DFT results

With PBEsol, we obtain for alpha-Sc (at 6 GPa) (remark: without LO-TO splitting) a maximum zone-center phonon frequency (no LO-TO splitting) of 269 1/cm. As measured, Sc (P63/mmc) at ambient pressure has a highest zone-centre phonon of 230.5 cm⁻¹ (inelastic neutron scattering). Calculations on bcc Li (-1.5% biaxial strain in the (111) plane) with PBEsol yield a 300 K lattice-scattering resistivity in the basal plane of 11.08 uOhm cm, a phonon-limited electrical resistivity ρc at 300 K of 12.02 uOhm cm, an electron-phonon coupling parameter of 0.499 and an electron MFP at 300 K of 11.26 nm. In the lab, unstrained Li (Im-3m) shows a resistivity of 8.6 μΩ cm (293 K) and a resistivity of 8.55 μΩ cm (273 K, conductivity). In the lab, unstrained Li (phase not stated) shows an electron–phonon coupling constant of 0.41 (empirical, from tunnelling, Tc and specific heat). With LDA, we obtain for BeCu in R-3m a density of states within about 0.4 eV of the Fermi energy of 0.243 states/eV per atom. Calculations on rock-salt RbH with GW (G₀W₀@PBE) yield a theoretical VBM–CBM gap of 5.26 eV. Measurements on RbH (Fm-3m) find an optical gap of 4.91 eV (at an unstated temperature, by optical transmission). With PBEsol, we obtain for Hf2TiC3 in Immm (on the lattice of Nb2TiC3) a ⟨dNN⟩ of 2.179 Å and an avg. NN distance at the Hf site (6 neighbors) of 2.215 Å. Calculations on TiMo2 in I4/mmm with PBEsol yield a θD from the mean sound velocity of 442.8 K. With PBEsol, we obtain for β-Sn in I41/amd (at 6 GPa) a density of states within about 0.2 eV of the Fermi energy of 0.421 states/eV per atom, a Fermi velocity averaged over the Fermi surface of 13.63 10⁵ m/s, a polarization-averaged intraband plasma energy of 9.621 eV, a bare in-plane plasma frequency ωp,ab of 9.855 eV, a Drude plasma energy ħω_p along the c axis of 9.135 eV and a ρ0λ averaged over transport directions of 7.819 10⁻¹⁶ Ω m². Calculations on Na2HgO2 in I4/mmm (-3% biaxial strain in the (001) plane) with PET-OMat-S (machine-learned potential) yield a strain energy per atom of 8.015 meV per atom and a mean biaxial stress (tension positive) of -2.906 GPa. With PBEsol, we obtain for ordered PbS0.5Se0.5 in P3m1 a formation energy from the elements of -0.41 eV/atom. With CHGNet 0.3.0 (machine-learned potential), we obtain for Ta in Im-3m (+0.5% biaxial strain in the (001) plane) a mean atomic volume of 18.4 Å³ per atom. In experiments on unstrained Ta (Im-3m), the volume is 18.01 Å³/atom (diffraction). With PBEsol, we obtain for tetragonal Pt2Si (at 5 GPa) an elastic stiffness coefficient c13 of 217.2 GPa, an elastic stiffness coefficient c33 of 284.5 GPa, an elastic stiffness coefficient c44 of 70.21 GPa, a Voigt-Reuss-Hill Poisson ratio ν_VRH of 0.370, a polycrystalline P-wave velocity of 4.778 km s⁻¹ and a transverse acoustic velocity vT in polycrystalline form of 2.173 km s⁻¹. With rSCAN, we obtain for silver subfluoride (Ag2F) in P-3m1 a density of states within about 0.2 eV of the Fermi energy of 0.110 states/eV per atom. With PBE, we obtain for ZrTiN2 in P4/mmm a density of states within about 0.4 eV of the Fermi energy of 0.426 states/eV per atom and an enthalpy of mixing ΔH_mix from the Fm-3m end members TiN and ZrN of 65.18 meV per atom. With GW (G₀W₀@PBEsol), we obtain for NaN3 in R-3m a theoretical minimum direct band gap of 7.760 eV. With PBEsol, we obtain for Hf2MoC2N in I4mm a mean atomic volume of 11.2 Å³ per atom. With PET-OMat-S (machine-learned potential), we obtain for ZnTe in R3m a mean atomic volume of 29.5 Å³ per atom. Measurements on ZnTe (F-43m) find a volume of 28.08 Å³/atom (diffraction).